Calculated properties

Calculations on Al$_4$PbSi (R3m, No. 160) with MACE-MPA-0 (machine-learned potential) (remark: doubtful: it relaxed to a cell whose proportions differ from the given one's by over 8%; without LO-TO splitting) yield a highest phonon wavenumber at q = 0 (without LO–TO splitting) of 273 1/cm.
Calculations on MgZr$_2$As$_3$Cl (P4/mmm, No. 123) with MACE-MPA-0 (machine-learned potential) (remark: without LO-TO splitting) yield a highest phonon wavenumber at q = 0 (without LO–TO splitting) of 226 1/cm.
With DFT (PBE), we obtain for MnCoAlSi (F-43m, No. 216) (+0.75% uniaxial strain along [111]) (remark: without LO-TO splitting) a highest phonon wavenumber at q = 0 (without LO–TO splitting) of 367 1/cm.
With SevenNet-l3i5 (machine-learned potential), we obtain for Au$_7$Cu$_3$ (C2, No. 5) (remark: without LO-TO splitting) a highest phonon wavenumber at q = 0 (without LO–TO splitting) of 178 1/cm.
Calculations on Y$_2$InN$_3$ (P-3m1, No. 164) with PBE+D3(BJ)-ATM (remark: without LO-TO splitting) yield a highest phonon wavenumber at q = 0 (without LO–TO splitting) of 560 1/cm.
Calculations on HfAu$_2$ (I4/mmm, No. 139) with revPBE (remark: without LO-TO splitting) yield a highest phonon wavenumber at q = 0 (without LO–TO splitting) of 141 1/cm.
Calculations on MoCo$_2$Al (Fm-3m, No. 225) with MACE-MPA-0 (machine-learned potential) (remark: without LO-TO splitting) yield a highest phonon wavenumber at q = 0 (without LO–TO splitting) of 312 1/cm.
With MACE-MPA-0 (machine-learned potential), we obtain for rutile FeF$_2$ (P4$_2$/mnm, No. 136) (+3.38% shear strain between [110] and [001]) (remark: without LO-TO splitting) a highest phonon wavenumber at q = 0 (without LO–TO splitting) of 397 1/cm. Measurements on unstrained FeF2 (P42/mnm) find a highest zone-centre phonon of 494 cm⁻¹ (Raman).
With DFT (PBE), we obtain for an atomically thin sheet of AgGaSSe (remark: without LO-TO splitting) a highest phonon wavenumber at q = 0 (without LO–TO splitting) of 295 1/cm.
Calculations on cubic KCdF3 (Pm-3m) with SevenNet-0 (machine-learned potential) (remark: without LO-TO splitting) yield a highest phonon wavenumber at q = 0 (without LO–TO splitting) of 379 1/cm.
With MACE-MPA-0 (machine-learned potential), we obtain for CaCdZnSe$_3$ (P3m1, No. 156) (remark: without LO-TO splitting) a highest phonon wavenumber at q = 0 (without LO–TO splitting) of 233 1/cm.
With GFN1-xTB (tight binding), we obtain for ordered Ge$_{0.25}$Si$_{0.75}$ (P2/m, No. 10) (-1.6% biaxial strain in the (100) plane) (remark: without LO-TO splitting) a highest phonon wavenumber at q = 0 (without LO–TO splitting) of 454 1/cm. Measurements on Ge0.25Si0.75 (diamond-type random alloy, Fd-3m) find a highest zone-centre phonon of 502 cm⁻¹ (film, 300 K, Raman scattering).